First-principles data

According to PBEsol, P_C in Ag₂Mg₂CO [R3m] (under -0.8% of biaxial strain in the (0001) plane (on the ordered crystal's own axes), 1 in 4) has an electronic DOS in a window of about ±0.4 eV centered on the Fermi energy of 0.251 states/eV per atom. According to PBE0, NiSb2O4 [P42/mbc] (remark: not the ground state) has a calculated largest spacing between adjacent energy levels near the Fermi level of 3.441 eV, a calculated gap between the highest occupied and lowest unoccupied levels of 3.441 eV and a maximum local spin moment of 1.725 μB. At the r²SCAN level, Nᵢ⁰ in TaNb₂N₃ [P6̄m2] (24-atom cell, from the pure elements) shows an E_f of 5.27 eV. Experimentally, Mg2Sn (Fm-3m) has a volume of 25.73 Å³/atom (diffraction). At the r²SCAN level, antifluorite magnesium stannide shows a volume of 25.8 Å³ per atom. According to r²SCAN, HfZrAu₃In₃ [Fmm2] has an enthalpy of formation of -0.36 eV atom⁻¹. At the PBE level, the (101) surface of Zr2Al [I4/mcm] (4.2 Å film) shows a γ_surf of 1.65 J/m^2. At the r2SCAN+D3(BJ) level, Ca2N [R-3m] shows an electronic DOS in a window of about ±0.2 eV centered on the Fermi energy of 0.267 states/eV per atom and a ⟨vF⟩ of 5.171 10⁵ m/s. According to revPBE+D3, ordered Sb₂Se₁.₅Te₁.₅ [C2/m] (remark: doubtful: it includes the strain energy of another functional's geometry) has an enthalpy of formation of -0.19 eV atom⁻¹. According to PBE+D3(BJ), ordered TiSnS₃.₅Se₀.₅ [P3m1] has a calculated gap between the highest occupied and lowest unoccupied levels of 0.000 eV. At the r2SCAN+D3(BJ) level, TaSnS₄ [P2/m] shows an enthalpy of formation of -0.86 eV atom⁻¹. At the PBE level, the (100) facet of ordered Ga₀.₂Al₀.₈As [Imm2] (8.1 Å film) shows a CBM depth below vacuum of 4.09 eV. At the LDA level, a (112̄0)-oriented film of MgAl₂ (about 7 Å thick ({110} on the underlying cubic axes), with Cd for the outermost Al) (remark: doubtful) shows an electronic DOS in a window of about ±0.2 eV centered on the Fermi energy of 0.300 states/eV per atom. According to optB88-vdW, the (10-10) surface of Zr2NbN3 [P-3m1] (5.5 Å film) has an electronic DOS in a window of about ±0.2 eV centered on the Fermi energy of 0.677 states/eV per atom. At the HSE06@PBE level, Nᵢ⁰ in ordered Ge₀.₅Si₂.₅N₄ [Pm] (42-atom cell) (remark: doubtful) shows a calculated largest spacing between adjacent energy levels near the Fermi level of 2.441 eV. According to PBEsol, the (112̄0) facet of AuCuSn₂ [P6̄m2] (8.5 Å film) has an electronic DOS in a window of about ±0.2 eV centered on the Fermi energy of 0.376 states/eV per atom. As measured, BN (cubic, F-43m) has an electron affinity of -0.3 eV. According to PBE, the (112̄0) facet of wurtzite boron nitride (12.8 Å film) has a CBM depth below vacuum of 2.67 eV. According to GFN1-xTB (tight binding), ordered PbTe₀.₂₅Se₀.₇₅ [Pm3̄m] has an enthalpy of mixing ΔH_mix from the Fm3̄m end members PbSe and PbTe of 33.23 meV per atom. At the r²SCAN level, the (112̄0) facet of norsethite BaMgC₂O₆ [R3̄m] (10.1 Å film) shows a γ_surf of 0.91 J/m^2. At the optB88-vdW level, In₃PAs₂ [Imm2] (remark: doubtful: it includes the strain energy of another functional's geometry) shows an enthalpy of formation of -0.20 eV atom⁻¹. According to r²SCAN, Ta₆NbSbN₈O₈ [P1] (remark: doubtful) has an orientationally averaged effective hole mass (harmonic average) of 2.193 m0. At the PBE level, Ga_Si (site 3 of 5) in ordered Si₂.₅Ge₁.₅C [Cm] (1 in 15) shows an electronic DOS in a window of about ±0.4 eV centered on the Fermi energy of 0.154 states/eV per atom. At the rVV10 level, a nanosheet of PdTa₂S₅Se [Cm] (1 layer) (remark: doubtful) shows a WF of 5.50 eV. Measurements on Si0.8Ge0.2 (alloy, amorphous) find an optical gap of 1.62 eV (film, hydrogenated (a-Si1-xGex:H), glow discharge). According to GFN1-xTB (tight binding), As substituting for Ge in GeSi4 [C2/m] (1 in 6) has a calculated largest spacing between adjacent energy levels near the Fermi level of 0.479 eV and a calculated gap between the highest occupied and lowest unoccupied levels of 0.000 eV. According to PBEsol, a (101̄0)-oriented film of MnSb (manganese antimonide) (about 10 Å thick) has a magnetic moment of 1.53 μB per atom.